DFT results

Task: estimate the PySCF (B3LYP, small basis) result for HF assisted by trifluoroacetic acid at T = 260 °C and P = 20000 Pa (remark: the pressure is the additive's, beside 1,000 Pa of HF).
Answer: helper's saddle energy on nitride -0.44 eV, helper's share of the nitride's rate 0.91, helper's saddle energy on oxide 0.10 eV, log10 of the nitride's etch rate in nm/min -1.05 and log10 of the selectivity for nitride 2.77

Q: What does r2SCAN meta-GGA give for UNi2Si2 (I4/mmm)?
A: The formation energy is -0.70 eV/atom.

Q: What does rev-vdW-DF2 give for BaTeI (Immm)?
A: The magnetic moment is 0.00 μB/atom.

Task: estimate the r²SCAN+rVV10 result for MgZnSnSe4 (I-4).
Answer: volume 26.3 Å³/atom

Q: What does r2SCAN meta-GGA give for YNi2B2C (yttrium nickel borocarbide) (I4/mmm)?
A: The density is 6.18 g/cm³, the energy above competing phases is -29 meV/atom, the cohesive energy is 6.13 eV/atom and the states at Fermi level is 0.55 per eV per atom.

Task: estimate the r2SCAN meta-GGA result for LiLuO2 (R-3m).
Answer: formation energy -3.09 eV/atom

Task: estimate the GGA-PBE result for the (001) surface plane of BaLu2In3 (I4/mmm).
Answer: surface energy 0.16 J/m2

Q: What does GGA-PBE give for the (0001) surface plane of Ba2Pt (R-3m)?
A: The surface energy is 0.18 J/m2.

Q: What does rev-vdW-DF2 give for ThW2O8 (thorium(IV) tungstate) (I-4)?
A: The magnetic moment is 0.00 μB/atom.

Task: estimate the DFT code (PBEsol) result for Si: the Si(001) surface with 2 P, 1 Si and 1 H added, structure 72fc1e.
Answer: energy from the start -0.30 eV

Task: estimate the r2SCAN meta-GGA result for CaZrNi4 (F-43m).
Answer: magnetic moment 0.00 μB/atom

Q: What does r2SCAN meta-GGA give for the (0001) surface plane of CsPd3Pb5 (P6/mmm)?
A: The surface energy is 0.18 J/m2.

Q: What does r2SCAN meta-GGA give for RhB (P63/mmc)?
A: The volume is 10.1 Å³/atom.

Q: What does r²SCAN+rVV10 give for AuIn (Cmcm)?
A: The formation energy is -0.27 eV/atom.
Measurements on AuIn (phase not stated) find a formation enthalpy of -10.8 kcal/mol, or -0.234 eV/atom (298.15 K).

Task: estimate the VASP (PBEsol) result for niobium-doped WS2 containing 30 mol% MoS2, with a dopant concentration of 10^20.56 cm⁻³, after growth in 10^−4 bar of hydrogen at 900 °C and anion share 1 followed by annealing at 550 °C (remark: hydrogen from H2 or its compound with the anion, whichever gives it the lower chemical potential; in holes, at the solubility limit).
Answer: log10 of the doping limit per cm³ 20.75

Q: What does r2SCAN meta-GGA give for the (001) surface of KAlSi (P4/nmm)?
A: The surface energy is 0.10 J/m2.

Task: estimate the r2SCAN meta-GGA result for PtTh2N2 (P-3m1).
Answer: formation energy -1.65 eV/atom

Task: estimate the GGA-PBE result for La2Ni3 (P-3m1).
Answer: volume 23.2 Å³/atom
Experiment gives La2Ni3 (Cmce) a volume of 19.68 Å³/atom (diffraction).

Task: estimate the r²SCAN+rVV10 result for the (011) surface plane of CaAu2 (Imma).
Answer: surface energy 0.93 J/m2

Task: estimate the HSE06 hybrid DFT result for BaSrMg4Sb4 (P-3m1).
Answer: volume 31.3 Å³/atom

Task: estimate the r2SCAN meta-GGA result for ZrIrCuSn (F-43m).
Answer: formation energy -0.53 eV/atom

Q: What does our DFT code (PBE, 216 sites) and PyCCE give for the singly negative NV centre in zinc-blende SiC with back-site tin, a lattice strain of (−0.7, −0.7, 0)% and a nuclear spin bath of 3% ¹³C and 2.1% ²⁹Si?
A: The contact coupling a of ¹³C at C1 is 81.7 MHz, the nuclear memories per centre is 0.550, the Ramsey time T2* is 0.777 µs and the Hahn-echo time T2 is 1.26 ms.

Task: estimate the r²SCAN+rVV10 result for LiSrCuSe2 (Pnma).
Answer: volume 20.7 Å³/atom

Task: estimate the r2SCAN meta-GGA result for LuYO2Br2 (Pmma).
Answer: calculated least direct gap 4.98 eV

Q: What does r²SCAN+rVV10 give for CsLaBe4N4 (P4/mcc)?
A: The density is 4.67 g/cm³, the energy above competing phases is 195 meV/atom and the cohesive energy is 4.97 eV/atom.

Task: estimate the VASP (PBEsol) result for ZnTe with 10^17.62 phosphorus dopant atoms per cubic centimetre, synthesized at 1000 °C with the anion share set to 0.
Answer: log10 of the holes per cm³ 18.18, acceptor level 0.0447 eV, log10 of the solubility per cm³ 20.41 and supersaturation -1.22 eV

Q: What does r2SCAN meta-GGA give for K8(O2)(PO4)2 (C2/m)?
A: The energy above competing phases is 32 meV/atom.

Task: estimate the r2SCAN meta-GGA result for PrPdCu4 (F-43m) (remark: 4f moments left out).
Answer: magnetic moment 0.00 μB/atom

Q: What does GGA-PBE give for CaBeSi (P63/mmc)?
A: The density is 2.25 g/cm³, the cohesive energy is 3.74 eV/atom and the states at Fermi level is 0.28 per eV per atom.

Task: estimate the r2SCAN meta-GGA result for ScGaAl2O6 (R-3).
Answer: density 4.60 g/cm³, energy above competing phases 49 meV/atom and cohesive energy 6.20 eV/atom

Task: estimate the VASP (PBEsol) result for GaSe with 10^17 beryllium dopant atoms per cubic centimetre, synthesized at 650 °C with the anion share set to 1 (remark: in holes, at the solubility limit).
Answer: log10 of the doping limit per cm³ 17.10

Task: estimate the a fit to the RPA's screening (on r²SCAN's bands) result for CdBr (I4/mmm).
Answer: inverse range of the screening 1.21 Å⁻¹